| Compound | Space group | System | Theory | Remark | Result | experiment |
|---|---|---|---|---|---|---|
| NaN₃(100) surface | C2/m, No. 12 | 8.9 Å film | DFT (PBEsol) | - | surface formation energy 0.15 J m⁻² | - |
| Sn₃N₄ | I4₁/amd, No. 141 | - | DFT (PBE) | - | lattice parameter a 6.464 Å; c 9.137 Å | - |
| layered hexagonal AlN(10-10) surface | P6₃/mmc, No. 194 | 11.5 Å film | DFT (PBE) | - | ionization energy 4.66 eV | AlN (P63mc): ionisation energy = 9.5 eV (air-exposed epitaxial film, unchanged after sputter and anneal, synchrotron ARUPS) |
| YTaGa₆ | I4mm, No. 107 | - | DFT (PBE) | - | V/N 17.9 Å^3/atom | - |
| Sr3Li | Fm-3m | - | PET-OMAD-S (machine-learned potential) | - | V/N 44.9 Å^3/atom | - |
| ordered In₀.₅Ga₀.₅O | R3m, No. 160 | two-dimensional structure, 1 layer | PBE+D3(BJ) | - | average electron effective mass 0.33 m₀ | - |
| alpha-Ga(010) surface | - | 7.6 Å film | r²SCAN+D3(BJ) | doubtful: it includes the strain energy of another functional's geometry | surface formation energy 1.16 J m⁻² | Ga (Cmce): mean surface energy = 0.77 J/m² (293 K) |
| Nb₂Mo₂Se₃S₃ | Pm, No. 6 | - | rVV10 | doubtful: it includes the strain energy of another functional's geometry | mixing energy relative to NbMoSe₃ and NbMoS₃ in the P21/m structure 13.27 meV atom⁻¹ | - |
| Cd2PI | P3m1 | (11-20) surface, 8.7 Å film | DFT (r2SCAN) | - | ionization energy 5.45 eV | - |
| alpha-PbF₂(001) surface | - | 15.3 Å film | DFT (r2SCAN) | - | average distance from each atom to its closest neighbor 2.397 Å; film thickness measured between the outermost atomic centers 13.55 Å; min. internuclear distance 2.269 Å | - |
| 3R-MoS2 | R3m | sheet, 2 layers | DFT (LDA) | - | orientationally averaged effective hole mass (harmonic average) 0.914 m₀ | - |
| K₄PbO₄ | P-1, No. 2 | - | AM05 | - | V/N 21.1 Å^3/atom | volume = 20.79 Å³/atom (diffraction) |
| Hg₂AsI | R3m, No. 160 | two-dimensional structure, 1 layer | DFT (LDA) | - | density of states within about 0.2 eV of the Fermi energy 0.085 states/eV per atom | - |
| zinc-blende Si₀.₅Ge₀.₅(110) surface | - | 15.9 Å film, hydrogen-capped | PET-OMAD-S (machine-learned potential) | - | excess energy per unit surface area vs. the bulk and free H₂ molecules 0.231 J m⁻² | - |
| ordered In₀.₅Ga₀.₅N(010) surface | Cm, No. 8 | 5.0 Å film | DFT (PBEsol) | - | EA 4.75 eV | - |
| TiIrO₄ | Pmmm, No. 47 | - | DFT (r2SCAN) | - | density of states within about 0.4 eV of the Fermi energy 0.245 states/eV per atom | - |
| alpha-Si₃N₄ | - | point defect Bi_{Si} (site 1 of 2), 1 in 12 | DFT (LDA) | doubtful: it includes the strain energy of another functional's geometry | ΔE_sub 7.85 eV | - |
| ZnSiO₃ | C2/m, No. 12 | - | PW91 | doubtful: it includes the strain energy of another functional's geometry | ΔHf -2.02 eV atom⁻¹ | ZnSiO3 (phase not stated): formation enthalpy = -1260 kJ/mol (298 K) |
| Hg2Zn3S5 | R3m | - | PET-OMat-S (machine-learned potential) | without LO-TO splitting | top zone-centre optical mode 319 1/cm | - |
| In2AlGaN4 | Pm | neutral N vacancy (next to 1 Al, 2 Ga and 1 In), 32-atom cell, from the pure elements | PET-OMat-S (machine-learned potential) | - | ΔEf 2.45 eV | - |
| Bi₂Sb₂S₃Te₃ | Cm, No. 8 | two-dimensional structure, 2 layers | DFT (LDA) | doubtful | EA 5.55 eV | - |
| orthorhombic RuTe₂ | - | - | DFT (PBE) | - | V/N 23.2 Å^3/atom | volume = 22.66 Å³/atom (diffraction) |
| WMoSi4 | Cmmm | (010) surface, 11.7 Å film | DFT (PBEsol) | - | vacuum work function 4.49 eV | - |
| BeZnO₂(110) surface | I-42d, No. 122 | 6.0 Å film | DFT (PBEsol) | - | calculated smallest direct gap 2.997 eV | - |
| WSeTe | P6₃mc, No. 186 | neutral point defect Te_{Se}, 24-atom cell, from the pure elements | LAK | doubtful: it includes the strain energy of another functional's geometry | ΔEf 0.99 eV | - |
| GeSi5 | P3m1 | (11-20) surface, 5.8 Å film, hydrogen-capped | DFT (PBEsol) | - | distance between the slab's top and bottom atomic planes, not counting H 3.907 Å; smallest separation between two non-hydrogen atoms 2.341 Å | - |
| xenotime-type LuPO₄(110) surface | - | 4.8 Å film | HSE06@PBE | - | calculated bandgap energy 6.10 eV | bulk LuPO4 (I41/amd): band gap = 8.3 eV |
| Mo4SSeTe6 | Pm | Sb substituting for Te (site 1 of 6), 16.7% Sb | rev-vdW-DF2 | - | lattice parameter a 5.987 Å; b lattice parameter 3.439 Å; c 13.63 Å; mean dopant–neighbour distance over the 3 closest atoms 2.754 Å; relative change in mean atomic volume -2.038 % | - |
| SnPtSSe₃ | Pm, No. 6 | two-dimensional structure, 2 layers | PBE+D3(BJ) | doubtful | ionization energy 5.20 eV | - |
| MgCdCuO₃ | Cm, No. 8 | - | DFT (PBEsol) | - | density of states within about 0.4 eV of the Fermi energy 0.416 states/eV per atom; spin polarisation near the Fermi level -30.76 %; largest atomic spin magnetic moment 0.453 μB | - |
| 1T-SnSe₂ | P-3m1, No. 164 | two-dimensional structure, 2 layers | PBE+D3(BJ) | - | EA 5.27 eV | SnSe2 (P-3m1): electron affinity = 5.18 eV (n-type) |
| Na3LiAl4O8 | C2 | neutral Na vacancy (site 2 of 2), 32-atom cell, from the pure elements | PBE+D4 | doubtful: it includes the strain energy of another functional's geometry | ΔEf 4.17 eV | - |